PBE gives ScAl2BN4 [P3m1] (remark: doubtful: it includes the strain energy of another functional's geometry) a formation energy of -1.22 eV per atom. PBE+U predicts that EuPd4Si4 [I4/m, No. 87] has a formation energy of -0.54 eV per atom. LDA predicts that CaCuP [P63/mmc, No. 194] has a formation energy of -0.95 eV per atom. r²SCAN predicts that CaSnGe2 [P4/mmm, No. 123] has a formation energy of -0.21 eV per atom. r²SCAN predicts that LaYAl2O6 [P-3m1, No. 164] has a formation energy of -3.41 eV per atom. PBEsol gives HgZn4S3Se2 [R3m, No. 160] a formation energy of -0.61 eV per atom. PBEsol gives Cs2AuCuO2 [C2/m, No. 12] a formation energy of -0.93 eV per atom. PBE gives Mn8Fe5Ni3 [P4/mmm] a formation energy of 0.10 eV per atom. PET-MAD-S 1.6 (machine-learned potential) predicts that Ga6PAs2Sb3 [Pm, No. 6] has a formation energy of -0.32 eV per atom. PBEsol gives FePtNi6 [P4/mmm, No. 123] a formation energy of -0.06 eV per atom. LDA predicts that ordered Mg0.5Hg0.5S [P-4m2, No. 115] has a formation energy of -0.84 eV per atom. PBE predicts that columbite-type SnO2 has a formation energy of -1.62 eV per atom. Experiment gives SnO2 (rutile, P42/mnm) a formation enthalpy of -138.8 kcal/mol. optB86b-vdW predicts that GeSe2 [P42/nmc, No. 137] (remark: doubtful: it includes the strain energy of another functional's geometry) has a formation energy of -0.20 eV per atom. Experiment gives GeSe2 (P21/c) a formation enthalpy of -102 kJ/mol, or -0.353 eV per atom (by combustion calorimetry in fluorine). PET-OMAD-S (machine-learned potential) gives hexagonal K3Bi [P63/mmc, No. 194] a formation energy of -0.38 eV per atom. Experiment gives it a formation enthalpy of -226.4 kJ/mol. PBEsol predicts that TaPO [P21/c, No. 14] has a formation energy of -1.46 eV per atom. SevenNet-0 (machine-learned potential) gives YInN2 [I4/mmm, No. 139] a formation energy of -0.76 eV per atom. SevenNet-l3i5 (machine-learned potential) gives InGa4AlSb6 [P3m1, No. 156] a formation energy of -0.12 eV per atom. PBE predicts that Ba2LaTaO6 [R-3, No. 148] (remark: doubtful: it includes the strain energy of another functional's geometry) has a formation energy of -3.18 eV per atom. PET-OMat-S (machine-learned potential) predicts that Bh CoPt has a formation energy of -0.03 eV per atom. In experiments on CoPt (P4/mmm), the formation enthalpy is -25 kJ/mol (thermochemical compilation). LDA gives PdCoGe2 [Pmn21, No. 31] (remark: doubtful: it includes the strain energy of another functional's geometry) a formation energy of -0.36 eV per atom. r2SCAN+D3(BJ) gives Ga3SbTe6 [R3m] a formation energy of -0.19 eV per atom. r²SCAN predicts that SnHfSi2O8 [Pmmm, No. 47] (remark: doubtful: it includes the strain energy of another functional's geometry) has a formation energy of -2.62 eV per atom. PBEsol gives AuAg [R-3m, No. 166] (remark: doubtful: it includes the strain energy of another functional's geometry) a formation energy of -0.02 eV per atom. When Ag0.5Au0.5 (alloy, Fm-3m) is measured, the formation enthalpy is -0.95 kcal/mol (solid solution). LDA gives ordered Sc0.5In0.5N [R-3m, No. 166] a formation energy of -1.18 eV per atom.